DFT results

rock-salt CdTe in Fm-3m by DFT-r2SCAN -> density of states within about 0.2 eV of the Fermi level 0.335 states/eV per atom, mean Fermi velocity 5.189 10⁵ m/s, energy relative to the zinc blende structure 169.6 meV/atom
cubic tantalum carbide, biaxially strained by +0.5% in the (001) plane by DFT-r2SCAN -> density of states within about 0.2 eV of the Fermi level 0.307 states/eV per atom, mean Fermi velocity 9.885 10⁵ m/s, Drude plasma energy (mean over directions) 8.387 eV, Drude plasma energy (in the basal plane) 8.387 eV, Drude plasma energy (along c) 8.386 eV, resistivity times mean free path, ρλ (mean over directions) 7.038 10⁻¹⁶ Ω m²; vs lab value: unstrained TaC (Fm-3m): plasma energy = 7.9 eV (fit to optical phase data)
BaSn5 in P6/mmm by DFT-r2SCAN -> density of states within about 0.2 eV of the Fermi level 0.474 states/eV per atom
zinc-blende Sn0.5Ge0.5 by DFT-PBE -> density of states within about 0.2 eV of the Fermi level 0.056 states/eV per atom